DFT results

| formula | symmetry | system | functional | result | lab value |
|---|---|---|---|---|---|
| triclinic Ba2Ag2WTe5 | P1 | - | r²SCAN | density 6.85 g/cm^3; energy above the convex hull of competing phases 41 meV/atom; cohesion energy 3.80 eV/atom; density of states at the Fermi energy 0.08 per eV per atom | - |
| hexagonal Ti2Ni4P3 | P-62m | - | r²SCAN+rVV10 | formation energy -0.95 eV/atom | - |
| monoclinic Rh2GeS5 | C2/c | - | r²SCAN+rVV10 | density 5.06 g/cm^3; energy above the convex hull of competing phases 54 meV/atom; cohesion energy 4.39 eV/atom | - |
| ZrAg3Si | P4/m | - | r²SCAN | density 7.95 g/cm^3; energy above the convex hull of competing phases 315 meV/atom; cohesion energy 3.87 eV/atom; density of states at the Fermi energy 0.22 per eV per atom | - |
| Bi2Mn2O3S2 | I-4m2 | - | HSE06 | HSE06-calculated average altermagnetic (AM) splitting of opposite-spin bands 0.258 eV | - |
| monoclinic Si2CO6 | C2/c | - | r²SCAN+rVV10 | magnetic moment 0.00 μB/atom | - |
| AgTaSb2Te6 | P-1 | - | r²SCAN+rVV10 | volume 29.2 Å³ per atom | - |
| monoclinic Y2NiSnSe6 | P21/c | - | r²SCAN | max. atomic moment 1.37 μB; Js 0.00 T; energetic preference for ferromagnetism over the lowest-lying alternative ordering -14 meV per magnetic atom | - |
| hexagonal MnFe3Rh4O12 | P-6m2 | - | r²SCAN+U | max. atomic moment 3.71 μB; Js 0.00 T; energetic preference for ferromagnetism over the lowest-lying alternative ordering -198 meV per magnetic atom | - |
| Sc3B4C | C2 | - | r²SCAN | magnetic moment 0.00 μB/atom | - |
| monoclinic ZnGaPO | P21 | - | r²SCAN+rVV10 | magnetic moment 0.00 μB/atom | - |
| Zn3MoO5 | Pca21 | - | r²SCAN | formation energy -1.75 eV/atom | - |
| monoclinic Mg3BeO4 | Cm | - | HSE06 | computed Eg 6.13 eV | - |
| triclinic AuGaSiO5 | P1 | - | r²SCAN | density 5.76 g/cm^3; energy above the convex hull of competing phases 72 meV/atom; cohesion energy 4.90 eV/atom; density of states at the Fermi energy 0.10 per eV per atom | - |
| β-boron oxide | - | - | an optimally tuned hybrid | computed Eg 12.85 eV | B2O3 (phase not stated): band gap 9.0 eV |
| tetragonal BeF2 (beryllium fluoride) | I-42d | - | diffusion Monte Carlo on cohesion (with LDA's fixed nodes) | DMC atomization energy per atom 5.27 eV/atom | BeF2 (phase not stated): cohesive energy 5.187 eV per atom |
| rhombohedral Sc3ZrCo3Pd4Sn4 | R3m | - | r²SCAN | density 8.30 g/cm^3; cohesion energy 4.72 eV/atom; density of states at the Fermi energy 0.414 per eV per atom | - |
| orthorhombic ScAl3C3 | Pbca | - | r²SCAN | volume 11.6 Å³ per atom | ScAl3C3 (P63/mmc): volume 11.68 Å³/atom (diffraction) |
| orthorhombic GeSe2S | Pna21 | - | HSE06 with spin-orbit coupling | Eg,dir − Eg (HSE06+SOC) 0.06 eV; spin–orbit lowering of the HSE06 gap Eg 0.03 eV | - |
| Mg2HfCrC2N2 | P63/mmc | - | r²SCAN | density 6.45 g/cm^3; cohesion energy 5.54 eV/atom; density of states at the Fermi energy 0.084 per eV per atom | - |
| hexagonal Mn3Pd | P63/mmc | - | r²SCAN | B0 103 GPa | - |
| tetragonal GeNbO4 | I41md | - | r²SCAN | magnetic moment 0.00 μB/atom | - |
| AuCrF7 | P-1 | - | r²SCAN+U+rVV10 | formation energy -1.92 eV/atom | - |
| monoclinic ThC (thorium monocarbide) | C2/m | treated as non-magnetic | r²SCAN | computed Eg 0.00 eV | ThC (Fm-3m): band gap 0 eV (a metal, no gap) |